First-principles data

Task: estimate the MACE-MPA-0 (machine-learned potential) result for WMn (Cmm2).
Answer: formation energy 0.10 eV per atom

Task: estimate the PBE result for the (010) surface plane of monoclinic GaAl$_3$N$_4$ (Cm) (4.7 Å slab).
Answer: E$_{surf}$ 2.15 J m⁻²

Task: estimate the PBEsol result for orthorhombic HfSn$_2$SiO$_8$ (Pmmm).
Answer: electron band mass 0.28 m0

Q: What does PBE0@PBE give for the (10$\bar{1}$0) surface plane of trigonal Mg$_6$SeTe$_5$ (P$\bar{3}$m1) (3.6 Å slab)?
A: The valence band maximum below the vacuum level is 5.34 eV.

Q: What does r2SCAN+D3(BJ)-ATM give for tetragonal ZrAgZnC$_2$ (I$\bar{4}$m2)?
A: The density of states within about 0.2 eV of the Fermi energy is 0.405 states/eV per atom.

Task: estimate the PBE result for the (101) surface plane of tetragonal RuNiSi$_4$ (P4/mmm) (12.8 Å slab).
Answer: E$_{surf}$ 0.97 J m⁻²

Task: estimate the HSE03 result for a neutral Ga$_\text{As}$ center in luzonite-type In$_3$GaAs$_4$ (P$\bar{4}$3m) (cell size N$_{atoms}$ = 32).
Answer: largest on-site spin moment 0.260 Bohr magnetons

Q: What does PBEsol give for a 2D sheet of WMoTeS$_3$ (remark: doubtful)?
A: The valence band maximum below the vacuum level is 4.95 eV.

Task: estimate the rigid-ion Morse (force field) result for the (010) surface of SnSiO4 (P21/c) (9.1 Å film).
Answer: E$_{surf}$ 1.64 J m⁻²

Task: estimate the LDA result for a (100) film of MgF2 (about 9 Å thick, with Cl for the outermost F).
Answer: computed E$_g$^dir 2.994 eV

Q: What does LDA give for a 2D sheet of 2H-VS$_2$ (P6$_3$/mmc) (thickness 1 layer) (remark: doubtful)?
A: The vacuum work function is 6.14 eV.

As measured, Cu0.75Ni0.25 (alloy, Fm-3m) has a band gap of 0 eV (metallic, no gap).
Task: estimate the WC result for monoclinic NiCu$_3$ (C2/m).
Answer: computed energy band gap 0.00 eV

As measured, GeSe (Pnma) has a band gap of 1.26 eV (nanostructure, 4 layers, diffuse reflectance).
Q: What does HSE06@PBE give for a 2D sheet of α-GeSe (Pnma) (2-layer stack)?
A: The computed energy band gap is 1.48 eV.

Q: What does r2SCAN give for the (11$\bar{2}$0) surface plane of hexagonal NaSnN (P6$_3$mc) (8.3 Å slab)?
A: The computed E$_g$^dir is 0.742 eV.

Q: What does revTPSS give for rhombohedral AlTaCSi (R3m)?
A: The density of states within about 0.4 eV of the Fermi energy is 0.279 states/eV per atom.

Task: estimate the vdW-DF result for a sheet of VSe2 (P-3m1) (2 layers).
Answer: net magnetic moment μ 0.18 Bohr magnetons per atom

Task: estimate the PBEsol result for triclinic K$_4$PbO$_4$ (P$\bar{1}$).
Answer: formation energy -1.33 eV per atom

Q: What does PBEsol give for CoAg3 (Pm-3m)?
A: The maximum zone-centre vibrational frequency of the computational cell is 197.6 cm^-1, the largest on-site spin moment is 1.601 Bohr magnetons, the mixing enthalpy (reference states: Ag and Co, both in space group Fm$\bar{3}$m) is 377.8 meV per atom, the Voigt–Reuss–Hill shear modulus is 36.03 GPa, the aggregate Young's modulus Y (VRH) is 98.94 GPa and the VRH Poisson's ratio is 0.373.

Q: What does PBEsol give for YInAl2O6 (Imm2)?
A: The electron band mass is 0.38 m0.

Q: What does rSCAN give for the (100) surface plane of orthorhombic In$_2$NAs (Pmn2$_1$) (7.8 Å slab)?
A: The valence band maximum below the vacuum level is 5.38 eV.

Task: estimate the HSE06@PBE result for a Ca$_\text{Ba}$ center in tetragonal Ba$_2$HfZrO$_6$ (P4/mmm) (1/6 substitution).
Answer: computed largest E$_g$ near the Fermi energy 5.278 eV and computed energy gap between occupied and unoccupied states 5.278 eV

Task: estimate the SevenNet-0 (machine-learned potential) result for the (11$\bar{2}$0) surface plane of trigonal B$_4$N$_2$PAs (P3m1) (4.4 Å slab).
Answer: E$_{surf}$ -0.06 J m⁻²

Task: estimate the PW91 result for a neutral Al$_\text{In}$ center (site 2 of 2) in tetragonal In$_2$GaAlN$_4$ (I$\bar{4}$) (32-atom simulation cell, with respect to the elemental phases) (remark: doubtful: it includes the strain energy of another functional's geometry).
Answer: formation enthalpy -2.94 eV

In experiments on TaS2 (Fmm2), the volume is 35.06 Å³/atom (diffraction).
Task: estimate the PBE+D3(BJ) result for 1T-TaS$_2$.
Answer: volume 18.5 Å^3/atom